CuCdBS3 in P1, no. 1 by HSEsol → calculated E_gap 2.6 eV
LiBO in Pnma, no. 62 by DFT (PBE) → magnetization M 0.0 μB/atom
KPtGe2 in R-3m, no. 166 by r2SCAN+rVV10 → D_calc 6.69 g cm⁻³, E_compound − E_competing phases 38 meV atom⁻¹, cohesive energy of the solid 4.13 eV atom⁻¹, DOS(EF) 0.40 per eV per atom
MnFe2B3 in P2_1/c, no. 14 by r2SCAN meta-GGA → magnetization M 1.1 μB/atom
ScOBr in Pmmn, no. 59 by r2SCAN+rVV10 → B0 39 GPa
Cs2NaVTe4 in C2, no. 5 by G0W0 with the Bethe-Salpeter equation (from r2SCAN) → calculated G0W0+BSE optical gap 1.09 eV, lowest G₀W₀-BSE excitation energy at Q = 0 1.15 eV, binding energy Eb of the lowest singlet exciton (G₀W₀ bands) 0.70 eV
KTeF7 in Cmcm, no. 63 by r2SCAN meta-GGA → ΔHf -2.3 eV atom⁻¹
KNO2 in Cm by r2SCANh → calculated E_gap 4.1 eV
RbAg2VS4 in I-42m by DFT (PBE) → ΔHf -0.6 eV atom⁻¹
Ba4Au3Tl in Im-3m by DFT (PBE) → ΔHf -0.6 eV atom⁻¹
Cs2TeSe4 in Cmcm, no. 63, species: O2, start: crystal by r2SCAN meta-GGA → energy release (−ΔE) on reactive uptake of O2 3.12 eV per molecule, O2 uptake by weight in the first reaction step 5.1 %
FeSi-type CrSi by r2SCAN meta-GGA → D_calc 5.41 g cm⁻³, E_compound − E_competing phases 70 meV atom⁻¹, cohesive energy of the solid 4.25 eV atom⁻¹, DOS(EF) 0.58 per eV per atom [measured: density = 5.38 g/cm³ (B20)]
ThCr2Si2-type TlCo2S2 in I4/mmm, no. 139 by DFT (PBE) → ΔHf -0.4 eV atom⁻¹
BaSiF6 in R-3 by r2SCAN+rVV10 → D_calc 4.60 g cm⁻³, cohesive energy of the solid 5.44 eV atom⁻¹ [measured: BaSiF6 (rhombohedral, R-3m): density = 4.29 g/cm³]
HgSc2Se4 in P-3m1, no. 164 by r2SCAN+rVV10 → D_calc 5.46 g cm⁻³, E_compound − E_competing phases 91 meV atom⁻¹, cohesive energy of the solid 4.25 eV atom⁻¹
RbLu2ScO5 in R3m, no. 160 by r2SCAN+rVV10 → ΔHf -3.4 eV atom⁻¹
PbPdO3 in Fd-3m, no. 227 by DFT (PBEsol) → ΔHf -0.7 eV atom⁻¹
cubic Laves phase ZrCo2, spin-unpolarized by DFT (PBE) → V/N 14 A^3/atom [measured: ZrCo2 (Fd-3m): volume = 13.89 Å³/atom (diffraction)]
MnTcO3 in R3c, no. 161, transition: Néel by r2SCAN+U fit to orders, Monte Carlo → Néel temperature from energy mapping 442 K
Bi2Ge2TeSe4 in P-3m1 by HSE06+D3 → calculated Eg (direct) 0.91 eV, D_calc 7.32 g cm⁻³
Li2Ni3RuO8 in P-1, no. 2 by r2SCAN+U → ΔHf -1.3 eV atom⁻¹
EuGaSnH in P3m1, no. 156 by r2SCAN meta-GGA → average hydrogen binding energy Eb 0.29 eV atom⁻¹, volume expansion on H insertion, relative to the empty host 3.7 %, energy of the fully H-extracted structure relative to competing phases 35 meV atom⁻¹, hull distance of the fully H-depleted structure 35 meV atom⁻¹, average H binding energy 0.29 eV
K2Y2GeTe5 in R3m, no. 160 by HSE06 hybrid DFT → calculated E_gap 1.8 eV
Na3MnNH2 in P4/nmm, no. 129 by r2SCAN+rVV10 → V/N 14 A^3/atom